| Compound | Symmetry | System | Method | Remark | Result | observed |
|---|---|---|---|---|---|---|
| indium aluminum arsenide In5AlAs6 | Cm | under uniaxial strain of +1.5% in the [100] direction | PET-OMat-S (machine-learned potential) | - | strain-induced change in total energy 1.668 meV atom⁻¹; σ_uniaxial (tensile > 0) 1.198 GPa | - |
| tetragonal lead titanate | - | under uniaxial strain of +1.5% in the [110] direction | DFT (PBE) | doubtful | m_e* 1.03 m₀ | - |
| WSe2 | - | sheet | DFT (PBEsol) | - | ionization energy 5.14 eV | - |
| cadmium manganese telluride CdMnTe2 | Cm | +1.5% shear, axes [100] and [010] | vdW-DF2 | doubtful | harmonic mean of the directional hole effective masses 0.317 m₀ | - |
| ordered Ga0.5Al0.5P | Pmc2_1 | under uniaxial strain of +1.2% in the [001] direction | DFT (PBEsol) | without LO-TO splitting | highest Γ-point phonon frequency 431 cm⁻¹ | - |
| In2CO | P-6m2 | - | DFT (PBEsol) | - | E_f -0.10 eV atom⁻¹ | - |
| NaYbSe2 | R-3m | - | hybrid DFT (HSE06) | 4f levels left out | computed energy gap 2.83 eV | band gap = 1.9 eV (optical absorption) |
| Bi2OSeTe | R3m | - | DFT (PBE) | - | m_e* 0.20 m₀ | - |